rev-vdW-DF2 predicts that WMo2Se6 in P-6m2 has a volume per atom of 21.2 Å³/atom.
r2SCAN gives Zr4NbGa3 in I4/mmm a volume per atom of 19.1 Å³/atom.
r2SCAN gives IrPt in R-3m an E_form of 0.09 eV atom⁻¹.
SevenNet-0 (machine-learned potential) predicts that EuMg2AgSi in I4mm has an E_form of -0.31 eV atom⁻¹.
r2SCAN gives NbMo2CrN4 in P3m1 (P3m1 atomic arrangement with 14% mixed pairs) a density of electronic states g(E) within roughly 0.4 eV on either side of the Fermi level of 0.549 states/eV per atom and a total energy minus that of the P3m1 configuration in which 9% of pairs are unlike of -3.367 meV atom⁻¹.
AM05 predicts that K2Li2HfS4 in C2/m (constrained to the K2Li2HfSe4 lattice) has a calculated E_g^dir of 1.689 eV.
optB88-vdW gives ferberite (iron tungstate) (+2.25% biaxial strain parallel to (001)) a density of electronic states g(E) within roughly 0.4 eV on either side of the Fermi level of 0.494 states/eV per atom, a spin polarization around the Fermi energy of -99.80 %, a largest atomic spin magnetic moment of 3.576 Bohr magnetons, a strain energy per atom of 8.530 meV atom⁻¹ and a mean biaxial stress (tension positive) of 5.442 GPa. Experimentally, FeWO4 (P2/c) has an ordered moment of 4.75 μB (for Fe, at 30 K, by neutron diffraction, on a powder).
HSE06+D3 gives H4GeNBr3 in R3 a strong-absorption onset (α = 10 μm⁻¹) of 3.552 eV, an optical reflectance for 589 nm light of 11.19 %, a refractive index at 589 nm of 2.005, an extinction coefficient k at 589 nm of 0.000, a refractive index at 193 nm of 1.909 and an extinction coefficient k at 193 nm of 0.624.
PBEsol+DMFT predicts that WMoS2Se2 in P3m1 has a maximum long-time d-shell magnetic moment in the paramagnetic phase of 0.000 Bohr magnetons and a largest instantaneous d-shell magnetic moment of 1.741 Bohr magnetons.
PET-OMat-S (machine-learned potential) gives Nb3B4 in Immm (+1% biaxial strain parallel to (100)) a volume per atom of 10.8 Å³/atom. When unstrained Nb3B4 (Immm) is measured, the volume is 10.97 Å³/atom (diffraction).
WC predicts that Co3Al2Se6 in R3 (120° magnetically ordered state) has a magnetization M of 0.00 Bohr magnetons per atom.
LDA predicts that Sc2OsPd in P4/mmm has a density of electronic states g(E) within roughly 0.2 eV on either side of the Fermi level of 0.304 states/eV per atom.
PET-OMat-S (machine-learned potential) predicts that Ca2Cu2Cr2TeS5 in Pm (remark: without LO-TO splitting) has a highest optical phonon frequency at Γ of 312 cm-1.
r2SCAN predicts that SrTiAs2O8 in C2/c has a mass density of 4.079 g/cc, a mean nearest-neighbour distance of 1.784 Å, a unit-cell parameter a of 16.70 Å, a length of lattice vector b of 5.444 Å, a lattice parameter c of 8.299 Å and a β angle of the conventional unit cell of 116.9 deg.
r2SCAN predicts that Mn4FeAl5 in P4/mmm (remark: doubtful: it relaxed to a cell whose proportions differ from the given one's by over 8%) has a volume per atom of 13.2 Å³/atom.
MACE-MPA-0 (machine-learned potential) predicts that MnPt3Pd in Imm2 (remark: not the ground state) has a bulk elastic modulus of 206 GPa.